compound, space group, functional, remark, result, measured
MnCl, Pm-3m, r²SCANh, -, largest atomic moment 4.18 μB; magnetisation 0.00 T; lead of parallel spins over the best other order -66 meV per magnetic atom, -
BaCoS2, Pmmn, r2SCAN, -, largest atomic moment 2.14 μB; magnetisation 0.00 T; lead of parallel spins over the best other order -107 meV per magnetic atom, "BaCoS2 (P4/nmm): ordered moment 3 μB (for Co, roughly, by neutron diffraction, on a powder)"
Ni7O8, Fm-3m, r2SCAN, -, largest atomic moment 1.57 μB; magnetisation 0.00 T; lead of parallel spins over the best other order -168.1 meV per magnetic atom, -
MnAs, F-43m, r2SCAN, -, largest atomic moment 3.93 μB; magnetisation 1.00 T; size of the spin polarisation at Fermi level 100 %; lead of parallel spins over the best other order 65 meV per magnetic atom, "MnAs (NiAs type, P63/mmc): ordered moment 2.7 μB (powder, for Mn, 293 K, magnetic form factor extrapolated to zero scattering vector, neutron diffraction); MnAs (P63/mmc): saturation magnetisation 1.09 T (0 K)"
BeFe₂Ti, Fm-3m, r2SCAN, the magnetic order is undecided, largest atomic moment 1.54 μB; magnetisation 0.52 T; size of the spin polarisation at Fermi level 81 %, -
MnP, Fm-3m, r2SCAN, the magnetic order is undecided, largest atomic moment 3.78 μB; magnetisation 1.44 T; size of the spin polarisation at Fermi level 49 %; lead of parallel spins over the best other order 3.4 meV per magnetic atom, "MnP (Pnma): ordered moment 1.3 μB (for Mn), saturation moment per atom 0.645 μB (0 K)"
Mn₃YBa₂O₈, P4/mmm, r2SCAN, the magnetic order is undecided, largest atomic moment 3.47 μB; magnetisation 0.00 T; size of the spin polarisation at Fermi level 0.0 %; lead of parallel spins over the best other order -23 meV per magnetic atom, -
Mn4Ru2TlTe2, I4/mmm, r2SCAN, -, largest atomic moment 3.67 μB; magnetisation 0.00 T; size of the spin polarisation at Fermi level 0.0 %; lead of parallel spins over the best other order -251 meV per magnetic atom, -
L10 PdMn, -, r2SCAN, -, largest atomic moment 4.12 μB; magnetisation 0.00 T; size of the spin polarisation at Fermi level 0.0 %; lead of parallel spins over the best other order -170 meV per magnetic atom, "PdMn (CuAuI type, P4/mmm): ordered moment 4.4 μB (for Mn, 298 K, neutron diffraction)"
Co₈LaBr, P-3, r2SCAN, the magnetic order is undecided, largest atomic moment 1.92 μB; magnetisation 0.96 T; size of the spin polarisation at Fermi level 47 %; lead of parallel spins over the best other order 0.0 meV per magnetic atom, -
LiNbO3-type FeGaO3, R3c, r²SCAN+U, -, largest atomic moment 3.93 μB; magnetisation 0.00 T; lead of parallel spins over the best other order -148 meV per magnetic atom, "FeGaO3 (Pc2_1n, Pna21): ordered moment 3.9 μB (for Fe, Fe1 site); FeGaO3 (orthorhombic Pc2_1n, Pna21): saturation moment per atom 0.09 μB (ceramic, 5 K, vibrating sample magnetometry)"
Co3Si, P63/mmc, r2SCAN, -, largest atomic moment 1.43 μB; magnetisation 1.09 T; size of the spin polarisation at Fermi level 28 %; lead of parallel spins over the best other order 15 meV per magnetic atom, -